DFT-PBEsol gives Mg₃PBr₃ [Pm-3m, #221] a bulk modulus of 50 GPa.

DFT-PBEsol predicts that 3C-aluminium nitride (uniaxially strained by +1.5% along [111]) has a volume per atom of 10.6 Å^3/atom. In experiments on unstrained AlN (P63mc), the volume is 10.43 Å³/atom (diffraction).

optB86b-vdW gives ordered WS₁.₅Se₀.₅ [P3m1, #156] a calculated minimum direct band gap of 1.396 eV.

DFT-PBEsol gives Cu₂NiSiO₄ [P2/m, #10] (uniaxially strained by -1.6% along [001]) a min. optical phonon freq. at Γ (imag. as negative) of 83.07 cm^-1.

PET-OMat-S (machine-learned potential) gives InGa₅Sb₄As₂ [P1, #1] a G_VRH of 27.78 GPa, a Hill-averaged Young's modulus of 69.44 GPa, a VRH Poisson's ratio of 0.250, a theoretical Vickers hardness (H_v, empirical model) of 4.194 GPa, an aggregate compressional wave velocity V_P of 3.971 km/s and an aggregate shear-wave velocity V_S of 2.293 km/s.

optB88-vdW gives SrCuSn [P6₃/mmc, #194] (remark: without LO-TO splitting) a top zone-centre optical mode of 177 cm^-1.

PBEsol+DMFT predicts that Pd4Au4Ge [I4/mmm] has a long-time d-shell moment in the paramagnet (maximum over sites) of 0.014 Bohr magnetons, a maximum instantaneous local moment of a d shell of 0.661 Bohr magnetons and a quasiparticle mass renormalization of 1.031.

DFT-r2SCAN predicts that Mo3Rh2Co [P-6m2] (at 4 GPa) has a ΔV/V of -1.526 %.

WC predicts that Cu₆TeSe₆ [R-3m, #166] has a density of states within about 0.4 eV of the Fermi energy of 0.450 states/eV per atom.

DFT-r2SCAN gives silver indium disulfide [C2/m, #12] a static ε_r of 10.0.

SG4 gives ordered Mg₀.₅Hg₀.₅Te [P3m1, #156] a stiffness matrix element C13 of 26.50 GPa, a stiffness matrix element C33 of 60.72 GPa, a stiffness matrix element C44 of 9.55 GPa, a VRH Poisson's ratio of 0.364, an aggregate compressional wave velocity V_P of 3.029 km/s and an aggregate shear-wave velocity V_S of 1.401 km/s.

r2SCAN+D4 predicts that ordered InP₀.₄Sb₀.₆ [Imm2, #44] has a ΔH_f of -0.25 eV atom⁻¹.

DFT-r2SCAN predicts that B19 VPt [Pmma, #51] (uniaxially strained by +4.5% along [001], zero transverse strain) (remark: without LO-TO splitting) has a top zone-centre optical mode of 218 cm^-1.

MACE-MPA-0 (machine-learned potential) gives Sr₂MgO₂ClBr [I4mm, #107] (remark: without LO-TO splitting) a top zone-centre optical mode of 530 cm^-1.

DFT-PBEsol predicts that ScNaTe₂ [R3m, #160] (remark: doubtful) has an average ε_∞ of 8.697 and a direction-averaged n(0) of 2.949.

DFT-HSE06 gives Nb2O5 [C2/m] (+1.6% uniaxial strain along [100]) a calculated bandgap energy of 4.00 eV. Experimentally, Nb2O5 (phase not stated) has a band gap of 3.4 eV (n-type).

DFT-PBEsol predicts that ScBi₂SbS₆ [P1, #1] (uniaxially strained by +2.4% along [001]) has a min. optical phonon freq. at Γ (imag. as negative) of 37.92 cm^-1, an average ε_∞ of 11.15 and a direction-averaged n(0) of 3.339.

r2SCAN+D3(BJ)-ATM predicts that Cu₂InGaSe₄ [I-4, #82] (uniaxially strained by -1% along [110]) has a strain energy of 0.544 meV per atom and a uniaxial tensile stress (negative in compression) of -0.763 GPa.

DFT (LDA) predicts that NaBaOH [P4/nmm] has a calculated bandgap energy of 1.85 eV.

DD-PBE0 predicts that Ca₂In₂I₅Cl [Amm2, #38] has a calculated bandgap energy of 4.15 eV.

evGW0@PBEsol predicts that YSeO₃F [P2₁/m, #11] (uniaxially strained by -1.5% along [100]) has a calculated bandgap energy of 6.75 eV.

SevenNet-l3i5 (machine-learned potential) gives CsLiZnTe₂ [P3m1, #156] a stiffness matrix element C44 of 10.20 GPa, a VRH Poisson's ratio of 0.304, an aggregate compressional wave velocity V_P of 2.712 km/s, an aggregate shear-wave velocity V_S of 1.440 km/s and an elastic Debye temperature θ_D of 148.6 K.

DFT-r2SCAN predicts that MgZn₂As₂ [P-3m1, #164] has a ρ of 5.327 g/cc, a mean nearest-neighbour distance of 2.570 Å, a cell parameter a of 4.051 Å, a lattice constant c of 6.688 Å and a mean bond length between the As site and its 7 nearest neighbours of 2.658 Å.

SOGGA predicts that KNaZn₂As₂ [P-3m1, #164] (remark: without LO-TO splitting) has a top zone-centre optical mode of 252 cm^-1.